Within PBE0@PBE, CaZnF4 (Cmmm, #65) is found to have a calculated smallest direct gap of 8.407 eV.
NiPt(11-20) surface (P-6m2, #187) (5.4 Å film) was studied in GGA-PBE, where its net moment equals 0.57 μB per atom.
Within r2SCAN meta-GGA, YAlO3(11-20) surface (R-3c, #167) (7.9 Å film) is found to have a surface energy of 1.52 J/m².
A neutral N vacancy (V(N)) in Ti3CN2 (P-3m1, #164) (24-atom cell) was studied in GGA-PBE, where its mean outward shift of the defect site's first shell of neighbours equals 0.067 Å and its largest shift of a host atom equals 0.073 Å.
ordered Zr0.5Ti0.5Ge(11-20) surface (P-6m2, #187) (5.9 Å film) was studied in DFT-LDA, where its calculated band gap equals 0.00 eV.
Mn4Cu(10-11) surface (R-3m, #166) (6.4 Å film) was studied in GGA-PBE (remark: doubtful), where its density of states within about 0.2 eV of the Fermi level equals 1.277 states/eV per atom.
N substituting for O (N(O)) in CaCl2-type GeO2 (Pnnm, #58) (under -1% of biaxial strain in the (100) plane, 1 in 16) was studied in GGA-PBEsol, where its lattice constant a equals 4.386 Å, its lattice constant b equals 4.527 Å, its lattice constant c equals 2.857 Å, its mean distance from the doped site to its 3 nearest neighbours equals 1.913 Å and its change in volume per atom equals 0.586 %.
Within GGA-PBE, a neutral F interstitial in Ta2F (Fmmm) (36-atom cell) is found to have a density of states within about 0.4 eV of the Fermi level of 0.627 states/eV per atom.
Within GGA-PBEsol, the (11-20) surface of HfWN2 (P-6m2) (4.4 Å film) is found to have a density of states within about 0.2 eV of the Fermi level of 0.758 states/eV per atom.
Ag2PdO2(010) surface (Immm, #71) (6.8 Å film) was studied in GGA-PBE, where its work function equals 5.01 eV.
Within GGA-PBE, Cd3SSeTe(010) surface (Imm2, #44) (6.6 Å film) is found to have an electron affinity of 4.14 eV.
ordered CdSe0.2Te0.8 (R3m, #160) was studied in GGA-PBEsol, where its calculated smallest direct gap equals 0.345 eV. As measured, CdSe0.2Te0.8 (alloy, F-43m) has a band gap of 1.43 eV (photoluminescence).